K3InCl6 (P21/c): calculated and measured properties

Volume. Calculations give 27.59 Å³/atom with r²SCAN+rVV10. Experiment gives 27.65 Å³/atom (295 K, diffraction).